DFT (PBE) gives Ce4Rh3 [I-43d, No. 220] an energy of formation of -0.64 eV/atom.

r²SCAN+rVV10 predicts that ordered In0.5Al0.5F2 [C2/c, No. 15] has an energy of formation of -3.21 eV/atom.

HSE06+D3 predicts that 12R-PbI2 [R-3m, No. 166] has an energy of formation of -0.67 eV/atom. In experiments on PbI2 (P-3m1), the formation enthalpy is -175.5 kJ/mol (standard enthalpy quoted from a thermochemical table).

DFT (PBE) gives Ca2MgNi2 [R-3, No. 148] an energy of formation of -0.10 eV/atom.

DFT (PBE) predicts that CsNi4H2Se2 [Cmmm, No. 65] has an energy of formation of -0.30 eV/atom.

r2SCAN meta-GGA predicts that BaCCl [C2/m, No. 12] has an energy of formation of -1.51 eV/atom.

r²SCAN+rVV10 gives BiSeI [P3m1] an energy of formation of -0.48 eV/atom. Experiment gives BiSeI (Pnma) a formation enthalpy of -103 kJ/mol (at 298 K, by electromotive force measurements).

r2SCAN meta-GGA gives MgIr5In2B2 [P4/mbm, No. 127] an energy of formation of -0.25 eV/atom.

r2SCAN meta-GGA predicts that arsenolite (As4O6) has an energy of formation of -1.26 eV/atom. As measured, it has a formation enthalpy of -313.94 kcal/mol (octahedral crystals, 298 K).

r2SCAN meta-GGA predicts that ScZrCN [P4/nmm, No. 129] has an energy of formation of -1.55 eV/atom.

DFT (PBEsol) predicts that Na4BaO3 [C2/m, No. 12] has an energy of formation of -1.52 eV/atom.

HSE06 hybrid DFT predicts that RbSnI2Cl [Pnma] has an energy of formation of -1.15 eV/atom.

r2SCAN meta-GGA predicts that SrThN2 [R-3m, No. 166] has an energy of formation of -1.53 eV/atom.

r2SCAN meta-GGA gives NdNiSb [P63/mmc] an energy of formation of -0.92 eV/atom.

r²SCAN+D4 gives beta-BiAsO4 an energy of formation of -1.49 eV/atom. In experiments on BiAsO4 (phase not stated), the formation enthalpy is -795.21 kJ/mol (298.15 K).

r2SCAN meta-GGA predicts that Zn2GeS4 [I-42m, No. 121] has an energy of formation of -0.73 eV/atom.

r²SCAN+rVV10 gives RuSb2Te [P-1] an energy of formation of -0.31 eV/atom.

r2SCAN meta-GGA gives LaPd [Pnma] an energy of formation of -0.84 eV/atom. In the lab, LaPd (Cmcm) shows a formation enthalpy of -150 kJ/mol, or -0.79 eV/atom (298 K, high temperature calorimetry).

r²SCAN+rVV10 predicts that ullmannite-type PdSbS [P2_13, No. 198] has an energy of formation of -0.46 eV/atom.

r²SCAN+rVV10 gives Cu(NH3)Cl [I2_13, No. 199] an energy of formation of -0.53 eV/atom.

r2SCAN meta-GGA predicts that ScPt2Sn [P6_3/mmc, No. 194] has an energy of formation of -1.01 eV/atom.

r²SCAN+rVV10 gives ZrTiN2Br2 [P2/c, No. 13] an energy of formation of -1.75 eV/atom.

r²SCAN+rVV10 gives YBiO4 [I4_1/amd, No. 141] an energy of formation of -2.06 eV/atom.

r2SCAN meta-GGA predicts that NaCl-type GdS has an energy of formation of -2.27 eV/atom. Experiment gives it a formation enthalpy of -440 kJ/mol (298 K, solution calorimetry).